First-principles data

We ran PET-OMat-S (machine-learned potential) on Ti2In (space group Cmcm) ((001) in-plane biaxial strain of -1.5%) (remark: without LO-TO splitting) and found that its top optical phonon is 275 cm-1.
We ran r2SCAN+SOC on CrHfAs2 (space group P-3m1) and found that its density of states within about 0.4 eV of the Fermi level is 0.419 states/eV per atom, its largest spin moment on one atom is 3.253 μB and its largest orbital moment on one atom, in size is 0.018 μB.
We ran hybrid DFT (HSE06) on Mn2CoAl (space group F-43m) (+1% uniaxial strain parallel to [001]) and found that its net moment is 2.02 μB/atom. In experiments on Mn2CoAl (F-43m), the net moment is 0.482 μB/atom (on a polycrystal).
We ran TPSS on CdZn3O4 (space group P-4m2) (remark: doubtful: it includes the strain energy of another functional's geometry) and found that its energy of formation is -1.29 eV/atom.
We ran rVV10 on BSCl (space group P2_1/m) and found that its energy of formation is -0.74 eV/atom.
We ran r2SCAN+rVV10 on TiFe3CoAu (space group R3m) (remark: doubtful) and found that its energy of formation is -0.15 eV/atom.
When L10 TaIr is calculated with DFT-PBEsol, the density of states within about 0.2 eV of the Fermi level is 0.720 states/eV per atom, the mean Fermi velocity is 6.494 10⁵ m/s, the shear modulus (Hill average) is 121.3 GPa, the Young's modulus (Hill average) is 320.5 GPa, the elastic constant C11 is 491.0 GPa and the elastic constant C12 is 167.1 GPa.
We ran r2SCANh+SOC on Cd4SnTe5 (space group R3m) and found that its computed band gap is 1.33 eV.
When InB3As4 (space group Cm) is calculated with OFR2, the energy of formation is 0.11 eV/atom.
We ran revM06 on ZrHgS2 (space group R-3m) and found that its computed band gap is 1.77 eV.
When KMg4SbBi2 (space group P4/mmm) is calculated with PBEsol+D3(BJ), the volume is 28.9 Å³/atom.
When KRhF6 (space group R-3) (at 10 GPa) is calculated with PET-OMat-S (machine-learned potential), the lowest optical phonon at the zone centre (negative if imaginary) is 136.8 cm⁻¹.
When MgYSn2 (space group I4/mmm) is calculated with DFT-PBEsol, the elastic Debye temperature is 274.2 K.
We ran hybrid DFT (HSE06) on zinc-blende beryllium selenide and found that its computed band gap is 3.52 eV. Experiment gives it a band gap of 4.2 eV.
When Nb2W2CN3 (space group P3m1) is calculated with PET-MAD-S 1.6 (machine-learned potential), the elastic constant C44 is 218.3 GPa, the Poisson's ratio (Hill average) is 0.209, the longitudinal speed of sound in a polycrystal is 6.697 km/s, the transverse speed of sound in a polycrystal is 4.061 km/s and the elastic Debye temperature is 607.8 K.
We ran DFT-PBEsol on rhombohedral tetraaluminium tricarbide ((11-20) in-plane biaxial strain of -0.75%) and found that its energy relative to the unstrained cell is 1.556 meV/atom and its mean in-plane stress, positive in tension is -2.743 GPa.